Simulation summary

Within r2SCAN+rVV10, HNSi (R3m) is found to have an average volume per atom of 11 Å³ per atom.
quartz-type germanium dioxide was studied in r2SCAN+U+rVV10, where its average volume per atom equals 13 Å³ per atom. When it is measured, the volume is 13.54 Å³/atom (298 K, diffraction).
Within r2SCAN meta-GGA, CdSe2Sn (Cmc2_1) is found to have an average volume per atom of 30 Å³ per atom.
Within r2SCAN meta-GGA, ordered TiGe0.125Si0.875 (P-1) is found to have an average volume per atom of 15 Å³ per atom.
Na5S6SbSe2W (Pm) was studied in r2SCAN meta-GGA, where its average volume per atom equals 26 Å³ per atom.
Within r2SCAN+rVV10, Hg3In2O12Te2 (Pn-3) is found to have an average volume per atom of 13 Å³ per atom.
Within r2SCAN meta-GGA, Cu4V3 (I4/mmm) is found to have an average volume per atom of 12 Å³ per atom.
Ca7O32TlW8 (P-4) was studied in r2SCAN+U+rVV10, where its average volume per atom equals 13 Å³ per atom.
Ba3Se5V (I4/mcm) was studied in r2SCAN+D4, where its average volume per atom equals 30 Å³ per atom.
Mg3N2 (C2/m) was studied in r2SCAN meta-GGA, where its average volume per atom equals 12 Å³ per atom.
Ga5LaSn (P4/nmm) was studied in r2SCAN meta-GGA, where its average volume per atom equals 22 Å³ per atom.
Within r2SCAN meta-GGA, O5Sc2Ti (Pnma) is found to have an average volume per atom of 11 Å³ per atom.
Fe3Mn3Ni2Zr4 (R-3m) was studied in r2SCAN meta-GGA, where its average volume per atom equals 15 Å³ per atom.
AlInO3 (P6_3mc) was studied in r2SCAN meta-GGA, where its average volume per atom equals 11 Å³ per atom.
Within r2SCAN+rVV10, BaHg6In14Se14 (P-6) is found to have an average volume per atom of 30 Å³ per atom.
SiO2 (silica) (C2) was studied in r2SCAN meta-GGA, where its average volume per atom equals 15 Å³ per atom. As measured, SiO2 (P3221) has a volume of 12.56 Å³/atom (diffraction).
Within r2SCANh, B8 beryllium selenide is found to have an average volume per atom of 15 Å³ per atom.
As2CaIr2 (P3_221) was studied in r2SCAN meta-GGA, where its average volume per atom equals 20 Å³ per atom.
BaGeNaO6Ta (F-43m) was studied in HSE06 hybrid DFT, where its average volume per atom equals 12 Å³ per atom.
Within GGA-PBEsol, B2C2HfTa2 (P-6m2) is found to have an average volume per atom of 10 Å³ per atom.
ordered Hg0.5Zn0.5InGaSnAsP3 (P1) was studied in r2SCAN+rVV10, where its average volume per atom equals 24 Å³ per atom.
Mo6O16Rb2Zn3 (P-3m1) was studied in r2SCAN meta-GGA, where its average volume per atom equals 13 Å³ per atom.
Mo3CoGe8 (C2/m) was studied in r2SCAN meta-GGA, where its average volume per atom equals 15 Å³ per atom.
Ba2GaNi7O32Sr2V8 (P1) was studied in r2SCAN+U, where its average volume per atom equals 12 Å³ per atom.